Computed values

compound	space group	case	method	remark	result	measured
rock-salt LiBr	Fm-3m	-	derived from diffusion Monte Carlo on cohesion (with LDA's fixed nodes) and from the RPA on formation and cohesion (on r2SCAN's orbitals)	-	shortfall of the RPA's cohesive energy 0.25 eV per atom	-
NiIn₄C₂	P2₁	-	DFT-r2SCAN	-	formation energy -0.01 eV per atom	-
Ti₄Cr₂InGe	P4̄m2	(112) face	DFT-r2SCAN	-	work function 4.19 eV	-
BeO	Pa-3	-	DFT-r2SCAN	-	density 3.08 g/cm³; energy above competing phases 376 meV/atom; cohesive energy 5.92 eV/atom	BeO (P63mc): cohesive energy = 1183.1 kJ/mol (298 K, standard enthalpy of atomisation); BeO (alpha, P63mc): density = 3.03 g/cm³ (300 K)
Co3Rh4Be3	P4/mmm	double counting: fixed, bands: pbesol, kelvin: 600	PBEsol+DMFT at 600 K with a fixed double counting, paramagnetic	-	paramagnet's gap by DMFT 0.0 eV; mass enhancement by DMFT 2.97; electronic heat capacity coefficient γ by DMFT, per formula unit 138.6 mJ/(mol K²); paramagnet's largest lasting local moment along one axis by DMFT 1.18 μB; largest instantaneous local moment along one axis by DMFT 1.78 μB	-
RbTlGe₂Te₃	C2	-	r2SCAN+rVV10	-	net magnetic moment 0.00 μB per atom	-
rock-salt cadmium sulfide	Fm3̄m	-	AFQMC on cohesion (with the RPA's size correction)	-	cohesive energy by AFQMC 2.79 eV per atom; share of the cohesive energy that comes from correlation 45 %	CdS (P63mc): cohesive energy = 2.84 eV per atom (heats of formation)
LaMoN₃	Pna2₁	(112) face	DFT-r2SCAN	may be polar	surface energy 1.38 J/m²	-
Ni₂ZrO₅	P1̄	-	r2SCAN+U	-	net magnetic moment 0.00 μB per atom	-
BaMgSn₂Se₆	Pccn	treated as non-magnetic	DFT-r2SCAN	-	density 4.33 g/cm³; cohesive energy 3.55 eV/atom	-
Mo9Ge	P4/m	-	DFT-r2SCAN	-	net magnetic moment 0.00 μB per atom	-
Mo3CrRh11Pt	Amm2	-	DFT-r2SCAN	-	density 12.35 g/cm³; energy above competing phases 25 meV/atom; cohesive energy 5.60 eV/atom; states at Fermi level 0.91 per eV per atom	-
Ba₂HfNbTe₆	Cm	-	DFT-r2SCAN	-	density 6.22 g/cm³; energy above competing phases 65 meV/atom; cohesive energy 4.29 eV/atom	-
Mn3CoPd2	P4/mmm	(203) surface	DFT-r2SCAN	-	surface energy 1.87 J/m²	-
Ta2NbO8	C2/m	-	DFT-r2SCAN	-	shear modulus 67 GPa; Young's modulus 180 GPa	-
BiSi₂Se₆	P1̄	-	DFT-r2SCAN	-	calculated band gap 2.06 eV	-
Ti₁₁CrGa₆	P6̄2m	-	DFT-r2SCAN	-	volume 15.9 Å³ per atom	-
Sr2Mg12Sn7	I4/mmm	-	DFT-r2SCAN	-	formation energy -0.38 eV per atom	-
SrHgHf2O6	Cmcm	-	DFT-r2SCAN	-	formation energy -3.02 eV per atom	-
MnO (manganese(II) oxide)	P6̄m2	-	r2SCAN+U	-	magnetisation with spins free to turn 0.00 T; net moment per magnetic atom with spins free to turn 0.00 μB	-
CaCoC	P4₂/mmc	double counting: fixed, bands: pbesol, kelvin: 600	PBEsol+DMFT at 600 K with a fixed double counting	-	magnetic ions' share of the states at the poorer edge of the gap by DMFT, taken as 0 if there is no gap or a wide band sets it 0.00 %	-
rock-salt titanium nitride	-	-	DFT-PBEsol	-	net magnetic moment 0.00 μB per atom	-
Bi2TeSe6	C2/m	-	r2SCAN+rVV10	-	net magnetic moment 0.00 μB per atom	-
Na₃Li₂Fe₃Zr₄O₁₅	P6̄2m	-	DFT-r2SCAN	-	gain of the lowest order found, collinear or not, over the try's own 14.7 meV per magnetic atom; gain of a non-collinear order with the crystal held 23.7 meV per magnetic atom; angle between the nearest spins that lie on no one line 120 °; gain of a non-collinear order over the lowest collinear one 13.7 meV per magnetic atom; gain of a non-coplanar order over the lowest flat or collinear one 0.0 meV per magnetic atom; lead of the lowest order, collinear or not, over parallel spins 345 meV per magnetic atom	-
orthorhombic perovskite SrTcO₃	Pnma	-	DFT-HSE06	-	calculated band gap 2.69 eV	-
Mo5S12	P622	-	rev-vdW-DF2	-	largest atomic moment 0.93 μB; magnetisation 0.00 T; lead of parallel spins over the best other order -39 meV per magnetic atom	-
orthorhombic dimanganese boride	-	(101) face	DFT-r2SCAN	-	surface energy 2.57 J/m²	-
Fe2MnSn	Cmcm	-	DFT-r2SCAN	-	net magnetic moment 2.16 μB per atom	Fe2MnSn (P63/mmc): saturation moment per atom = 1.468 μB (polycrystal, 10 K)
Er₇Mn₈O₂₄	Pm	-	r2SCAN+U	-	bulk modulus 185 GPa	-
Co₅Cu₃Be₆	P4/mmm	-	DFT-PBEsol	-	shear modulus 109 GPa; Young's modulus 275 GPa	-
FeGaGe₂	I4/mmm	-	DFT-r2SCAN	-	volume 16.7 Å³ per atom	-
BaCaGe	Pnma	-	DFT-r2SCAN	-	density 4.15 g/cm³; cohesive energy 3.38 eV/atom	-